We ran r²SCAN on Ni<sub>4</sub>MgSc (F-43m) and found that its density is 6.45 g/cm³, its energy above the convex hull of competing phases is -33 meV atom⁻¹, its cohesive energy (E<sub>coh</sub>) is 4.44 eV atom⁻¹ and its electronic density of states at the Fermi level N(E<sub>F</sub>) is 0.65 per eV per atom.
We ran r²SCAN on La3SiN4 (I4/mcm) and found that its B<sub>0</sub> is 137 GPa.
When Ta3W2In (P4/nmm) is calculated with r²SCAN, the formation energy per atom is -0.04 eV atom⁻¹.
We ran r²SCAN on Th2Ni2Bi (P4/mbm) and found that its density is 11.80 g/cm³, its energy above the convex hull of competing phases is 18 meV atom⁻¹, its cohesive energy (E<sub>coh</sub>) is 5.23 eV atom⁻¹ and its electronic density of states at the Fermi level N(E<sub>F</sub>) is 0.61 per eV per atom.
When VAl<sub>2</sub>Li<sub>2</sub>O<sub>5</sub> (P-1) is calculated with r²SCAN, the modulus of rigidity is 117 GPa and the Young modulus is 284 GPa.
When Hf<sub>2</sub>MgCaO<sub>6</sub> (Pmc2<sub>1</sub>) is calculated with HSE, the calculated E<sub>g</sub>^dir is 6.31 eV and the calculated band gap in the presence of spin-orbit coupling is 6.28 eV.
When C49 hafnium digermanide is calculated with r²SCAN, the formation energy per atom is -0.49 eV atom⁻¹.
When tin(II) telluride (I4/m) is calculated with r2SCANh, the formation energy per atom is -0.22 eV atom⁻¹. In the lab, SnTe (Fm-3m) shows a formation enthalpy of -60.67 kJ/mol (298 K, mass spectrometry of the vapour).